We ran AK13 on akimotoite (MgSiO3) (R-3) (-4.5% uniaxial strain along [1-100]) and found that its m$_{h}$* (harmonic average over directions) is 1.598 m0.
We ran DFT (PBEsol) on NaAlW2O8 (P-3m1) (remark: doubtful) and found that its CBM effective mass is 2.41 m0.
When copper antimony disulphide (R3m, rhombohedral) is calculated with mBJ, the CBM effective mass is 0.83 m0.
We ran rVV10 on C22H18B2 (P21/c) (at 4 GPa) and found that its m$_{h}$* (harmonic average over directions) is 2.272 m0.
When TaNb$_{3}$Ni$_{8}$ (P3m1, trigonal) (+1% equibiaxial strain in (10$\bar{1}$0)) is calculated with WC, the density of states within about 0.4 eV of the Fermi energy is 1.338 states/eV per atom.
We ran rev-vdW-DF2 on Sn2SBr2 (R-3m) and found that its B$_{0}$ is 24 GPa.
When CaCuFeGe$_{2}$ (I$\bar{4}$m2, tetragonal) ((001) biaxial strain, ε$_{∥}$ = +2.4%, ε$_{⊥}$ = 0) is calculated with optB88-vdW (remark: not the ground state), the magnetic moment per atom is 0.42 Bohr magnetons per atom.
We ran AM05 on half-Heusler HfPtPb and found that its heat of formation is -0.59 eV per atom.
We ran DFT (PBEsol) on In$_{2}$AsP (Imm2, orthorhombic) and found that its heat of formation is -0.04 eV per atom.
We ran DFT (PBEsol) on Ga9Mn3Y (C2/m, #12) (on the lattice of YMn3Al9) and found that its density of states within about 0.4 eV of the Fermi energy is 0.607 states/eV per atom and its spin polarization around the Fermi energy is -10.89 %.
We ran PBEsol+D3(BJ) on C6H4S4 (P21/c) (at 3 GPa) (remark: doubtful) and found that its CBM effective mass is 1.09 m0.
We ran TM on LiTiPt$_{2}$ (P4/mmm, tetragonal) and found that its heat of formation is -0.73 eV per atom.
We ran HSE06 hybrid DFT on NbW3Se5Te3 (P3m1) (+3% uniaxial strain along [0001]) and found that its density of states within about 0.4 eV of the Fermi energy is 0.209 states/eV per atom.
When KTlO (C2/m, monoclinic) (uniaxial strain ∥ [010]: -3.6%) is calculated with evGW@r²SCAN, the computed lowest direct band-gap energy E$_{dir}$ is 3.150 eV.
We ran DFT (PBEsol) on Pb2AuO2I (R-3m) and found that its cell volume per atom is 24.1 Å3/atom.
We ran r2SCAN meta-GGA on hexagonal dilithium peroxide (P6$_{3}$/mmc, hexagonal) (uniaxial strain ∥ [1$\bar{1}$00]: -0.75%) and found that its CBM effective mass is 0.93 m0.
We ran DFT-LDA on Ti$_{2}$Br$_{5}$I (Amm2, orthorhombic) and found that its density of states within about 0.2 eV of the Fermi energy is 0.764 states/eV per atom.
When NiFe$_{2}$TiO$_{6}$ (R3, rhombohedral) is calculated with PET-OMat-S (machine-learned potential) (remark: without LO-TO splitting), the highest-frequency Γ mode without LO–TO splitting is 663 1/cm.
Measurements on MoCo3 (P63/mmc) find a formation enthalpy of -0.05493 eV/atom (298 K, solid-electrolyte emf data). When MoCo$_{3}$ (I4/mmm, tetragonal) is calculated with DFT (PBEsol), the heat of formation is -0.03 eV per atom.
When YAlGaN$_{3}$ (Imm2, orthorhombic) is calculated with PET-OMat-S (machine-learned potential), the heat of formation is -0.86 eV per atom.
When O1-nickel(IV) oxide (uniaxial strain ∥ [1$\bar{1}$00]: -1.6%) is calculated with HSE06+D3, the energy difference ΔE with respect to the unstrained lattice is 3.030 meV atom⁻¹ and the uniaxial stress σ (positive in tension) is -5.964 GPa.
In experiments on unstrained UGe2 (orthorhombic, ferromagnetic, Cmmm), the saturation moment per atom is 0.4667 μB. When uranium digermanide (Cmmm, orthorhombic) (+4.5% equibiaxial strain in (100)) is calculated with r2SCAN meta-GGA, the magnetic moment per atom is 0.76 Bohr magnetons per atom.
We ran HISS on Hf$_{2}$FeCu (P4/mmm, tetragonal) and found that its B$_{0}$ is 157 GPa.
When Ga5P2As2Sb (R3m) is calculated with PET-OMAD-S (machine-learned potential), the G$_{VRH}$ is 35.91 GPa, the Young's modulus (Voigt–Reuss–Hill average) is 90.98 GPa, the elastic stiffness constant C$_{11}$ is 118.2 GPa, the elastic stiffness constant C$_{12}$ is 41.28 GPa, the elastic stiffness constant C$_{13}$ is 33.66 GPa and the elastic stiffness constant C$_{33}$ is 131.8 GPa.
We ran PET-OMat-S (machine-learned potential) on TiZr$_{3}$Rh$_{4}$ (Pmmm, orthorhombic) and found that its cell volume per atom is 17.2 Å3/atom.
We ran DFT (PBEsol) on In2BP2As (Cm) and found that its density of states within about 0.2 eV of the Fermi energy is 0.038 states/eV per atom.
When tetragonal BaO2 (I4/mmm) is calculated with DFT (PBEsol), the G$_{VRH}$ is 39.20 GPa, the Young's modulus (Voigt–Reuss–Hill average) is 101.0 GPa, the elastic stiffness constant C$_{11}$ is 139.4 GPa, the elastic stiffness constant C$_{12}$ is 71.55 GPa and the elastic stiffness constant C$_{13}$ is 36.80 GPa.
When Ga$_{3}$AlPAs$_{3}$ (P3m1, trigonal) (+2% equibiaxial strain in (10$\bar{1}$0)) is calculated with HSE06 hybrid DFT, the computed electronic band gap is 1.52 eV.
We ran MS0 on NbAu$_{5}$ (Cmmm, orthorhombic) (+2% equibiaxial strain in (001)) and found that its density of states within about 0.2 eV of the Fermi energy is 0.739 states/eV per atom, its energy difference ΔE with respect to the unstrained lattice is 4.315 meV atom⁻¹ and its mean in-plane normal stress in the tension-positive convention is 2.013 GPa.
When Cu2HgSiS2TeSe (P1) (-1.5% biaxial strain in the (001) plane) is calculated with PET-OMAD-S (machine-learned potential), the energy difference ΔE with respect to the unstrained lattice is 2.127 meV atom⁻¹ and the mean in-plane normal stress in the tension-positive convention is -1.062 GPa.
We ran MS-PBEl on Ca$_{4}$SSe$_{3}$ (R$\bar{3}$m, rhombohedral) and found that its cell volume per atom is 26.3 Å3/atom.
We ran optB86b-vdW on SnGeSeTe (R3m, rhombohedral) (+3% strain along [0001], no Poisson relaxation) and found that its computed electronic band gap is 0.18 eV.